First-principles data

formula & space group & case & observed & functional & calculated band gap [eV] \\
\hline
Li-Zn compound Li$_3$Zn & #225 & - & - & DFT-r2SCAN & 0.0 \\
AcBr$_3$ (actinium(III) bromide) & #176 & - & - & DFT-HSE06 & 5.2 \\
L-SbOF & Pnma & - & - & DFT-HSE06 & 4.2 \\
strontium aluminum arsenide (SrAl$_2$As$_2$) & #194 & - & - & DFT-HSE06 & 0.7 \\
LuKRb$_{2}$F$_{6}$ & P2$_{1}$/c, No. 14 & - & - & DFT-HSE06 & 8.4 \\
radium palladium zirconium oxide (Ra$_2$PdZrO$_6$) & #225 & - & - & DFT-HSE06 & 2.6 \\
CaZnNI & #186 & - & - & DFT-r2SCAN & 0.6 \\
Tl$_2$Te$_3$ (dithallium tritelluride) & #15 & - & band gap 0.7 eV (single crystal, conductivity and Hall effect) & DFT-HSE06 & 0.9 \\
yttrium copper scandium telluride (YCu$_2$ScTe$_4$) & #156 & - & - & HSE06+D3 & 0.9 \\
SbBr$_3$ (antimony(III) bromide) & #146 & - & - & DFT-HSE06 & 3.2 \\
CuNbOCl4 & P4/n & - & - & DFT-HSE06 & 1.7 \\
potassium tantalum tungsten oxide (KTaWO$_6$) & #8 & - & - & DFT-r2SCAN & 1.6 \\
copper niobium oxide (CuNbO$_2$) & #187 & - & - & DFT-HSE06 & 1.3 \\
K$_2$SeBr$_6$ (potassium hexabromoselenate(IV)) & #128 & - & - & DFT-HSE06 & 2.5 \\
Ba$_3$HBr$_5$ & #38 & - & - & DFT-HSE06 & 4.3 \\
LiIn2Se3I & Cm & - & - & DFT-HSE06 & 2.2 \\
SnBrCl & Pnma & - & - & DFT-HSE06 & 3.5 \\
beryllium aluminum telluride (BeAl$_2$Te$_4$) & #82 & - & - & r²SCAN+rVV10 & 2.1 \\
Hg3(BO3)2 & R-3c & - & - & DD-r²SCANH with spin-orbit coupling & 4.8 \\
Cu2GeS3 & C2221 & no spin & Cu2GeS3 (Cc): band gap 1.65 eV (powder, 295 K, quantum-efficiency edge) & DFT-HSE06 & 1.4 \\
NaNO$_3$ (nitrate of soda) & #155 & - & - & DFT-HSE06 & 5.0 \\
technetium phosphide (TcP$_3$) & #62 & - & - & DFT-r2SCAN & 0.3 \\
wurtz-stannite Li$_2$CdGeO$_4$ & - & - & - & DFT-HSE06 & 4.2 \\
ThZnPN & #166 & - & - & DFT-PBEsol & 1.0 \\